DFT results

crystal  space group  system  theory  remark  average volume per atom [Å³/atom]  experimental value
Nb2CrP  C2  -  DFT (PBE)  -  15.1  -
α-beryllia  -  -  MACE-MPA-0+D3(BJ) (machine-learned potential)  -  6.9  volume 6.90 Å³/atom (diffraction)
BiGeSbTe4  No. 119  -  PET-OMAD-S (machine-learned potential)  -  31.6  -
MoTe4W  No. 187  -  DFT (LDA)  -  24.1  -
GeSi3  No. 31  -1.5% biaxial strain in the (001) plane  GFN1-xTB (tight binding)  -  22.2  -
ErFe4Si2  Pnnm  -  DFT (PBE)  -  13.4  -
As2Ga3P  No. 186  +0.8% biaxial strain in the (10-10) plane  PET-MAD-S 1.6 (machine-learned potential)  -  22.2  -
NaCl-type potassium iodide  -  at 6 GPa  SCAN  -  34.3  KI (Fm-3m) at ambient pressure: volume 43.78 Å³/atom (diffraction)
Fe3Mn2Si3  No. 72  -  DFT (PBE)  -  11.6  -
Au2PdPt  No. 10  +1% uniaxial strain along [001]  SevenNet-0 (machine-learned potential)  -  16.8  -
InLiY6  No. 187  -  DFT (PBEsol)  -  27.9  -
AuCoGa3  No. 156  -  DFT (LDA)  -  14.8  -
AuCoCu2Sn4  No. 156  -  SCAN  -  18.5  -
MoSe3 (molybdenum triselenide)  No. 221  -  DFT (PBEsol)  -  29.1  -
TiMo  Cmmm  -  DFT (PBE)  -  15.9  -
CGe3Sn4  No. 215  at 4.5 GPa  SevenNet-0 (machine-learned potential)  -  24.0  -
Mo  Im-3m  -  PET-OMat-S (machine-learned potential)  -  15.8  volume 15.59 Å³/atom (diffraction)
AuBiO2  No. 99  -  SevenNet-l3i5 (machine-learned potential)  doubtful: it relaxed to a cell whose proportions differ from the given one's by over 8%  16.9  -
K3O8Ta  No. 121  -0.75% biaxial strain in the (001) plane  PET-OMAD-S (machine-learned potential)  -  14.9  -
CoPd6Pt  No. 166  -  PET-OMat-S (machine-learned potential)  -  15.0  -
rocksalt strontium telluride  No. 225  -0.8% biaxial strain in the (001) plane  DFT (LDA)  -  34.5  -
TiN (titanium mononitride)  -  -1.5% biaxial strain in the (001) plane  DFT (LDA)  -  8.9  unstrained TiN (Fm-3m): volume 9.49 Å³/atom (diffraction)
Ag3Pd3Sb2  I-4m2  -  MACE-MPA-0 (machine-learned potential)  -  18.1  -
NiP2Ta2  No. 194  -  DFT (PBE)  -  14.6  -